DFT results

We ran SCAN on chalcopyrite GaAgSe$_2$ and found that its single-crystal elastic constant C33 is 70.7 GPa, its single-crystal elastic constant C44 is 21.4 GPa and its single-crystal elastic constant C66 is 29.1 GPa. Measurements on it find a C33 of 70.7 GPa (inelastic neutron scattering), a C44 of 21.2 GPa (inelastic neutron scattering) and a C66 of 24.7 GPa (inelastic neutron scattering).

When Ag in Fm-3m is calculated with OFR2, the single-crystal elastic constant C33 is 141 GPa, the single-crystal elastic constant C44 is 48.7 GPa and the single-crystal elastic constant C66 is 48.7 GPa. Experiment gives it a C44 of 43.7 GPa (single crystal, 293 K, isothermal).

When orthorhombic Be$_4$Si$_2$O$_9$H$_2$ in Cmc2$_1$, No. 36 is calculated with rVV10, the single-crystal elastic constant C33 is 228 GPa, the single-crystal elastic constant C44 is 90.0 GPa and the single-crystal elastic constant C66 is 59.9 GPa.

We ran r²SCAN+D4 on zinc-blende CdS in F-43m and found that its single-crystal elastic constant C33 is 74.1 GPa, its single-crystal elastic constant C44 is 25.4 GPa and its single-crystal elastic constant C66 is 25.4 GPa.

We ran vdW-DF-cx on NbRh3 in Pm-3m and found that its single-crystal elastic constant C33 is 440 GPa, its single-crystal elastic constant C44 is 200 GPa and its single-crystal elastic constant C66 is 200 GPa.

When LiCrGe2O6 in P21/c is calculated with optB88-vdW, the single-crystal elastic constant C33 is 165 GPa, the single-crystal elastic constant C44 is 56.6 GPa and the single-crystal elastic constant C66 is 64.4 GPa.

We ran r²SCAN+D4 on cubic Ga$_5$Y$_3$O$_{12}$ in Ia$\bar{3}$d, No. 230 and found that its single-crystal elastic constant C33 is 294 GPa, its single-crystal elastic constant C44 is 94.8 GPa and its single-crystal elastic constant C66 is 94.8 GPa. Experimentally, it has a C44 of 95.5 GPa (garnet).

We ran r2SCAN meta-GGA on tetragonal ZrSiS in P4/nmm, No. 129 and found that its single-crystal elastic constant C33 is 195 GPa, its single-crystal elastic constant C44 is 91.0 GPa and its single-crystal elastic constant C66 is 130 GPa.

When hexagonal In$_2$SrAs$_2$ in P6$_3$/mmc, No. 194 is calculated with r²SCAN+rVV10, the single-crystal elastic constant C33 is 97.7 GPa, the single-crystal elastic constant C44 is 31.0 GPa and the single-crystal elastic constant C66 is 35.0 GPa.

We ran vdW-DF-cx on hexagonal Ti$_3$SiC$_2$ in P6$_3$/mmc, No. 194 and found that its single-crystal elastic constant C33 is 366 GPa, its single-crystal elastic constant C44 is 161 GPa and its single-crystal elastic constant C66 is 143 GPa.

We ran r²SCAN+D3 on Rh and found that its single-crystal elastic constant C33 is 465 GPa, its single-crystal elastic constant C44 is 206 GPa and its single-crystal elastic constant C66 is 206 GPa. As measured, Rh (Fm-3m) has a C44 of 184 GPa (fcc, 300 K).

When portlandite (CaO$_2$H$_2$) is calculated with BLYP, the single-crystal elastic constant C33 is 16.2 GPa, the single-crystal elastic constant C44 is 5.0 GPa and the single-crystal elastic constant C66 is 32.5 GPa. In experiments on it, the C33 is 33.6 GPa (portlandite, single crystal, Brillouin spectroscopy), the C44 is 12 GPa (portlandite, single crystal, Brillouin spectroscopy) and the C66 is 31.55 GPa (portlandite).

When L12 AlZr$_3$ is calculated with rVV10, the single-crystal elastic constant C33 is 148 GPa, the single-crystal elastic constant C44 is 76.0 GPa and the single-crystal elastic constant C66 is 76.0 GPa.

When rhombohedral B$_4$C is calculated with B3LYP, the single-crystal elastic constant C33 is 552 GPa, the single-crystal elastic constant C44 is 166 GPa and the single-crystal elastic constant C66 is 213 GPa.

We ran GGA-PBEsol on Be4B in P4/nmm and found that its single-crystal elastic constant C33 is 316 GPa, its single-crystal elastic constant C44 is 175 GPa and its single-crystal elastic constant C66 is 110 GPa.

When antifluorite Mg$_2$Ge in Fm$\bar{3}$m, No. 225 is calculated with HSE06 hybrid DFT, the single-crystal elastic constant C33 is 120 GPa, the single-crystal elastic constant C44 is 46.7 GPa and the single-crystal elastic constant C66 is 46.7 GPa. Measurements on it find a C44 of 46.5 GPa (sound velocities).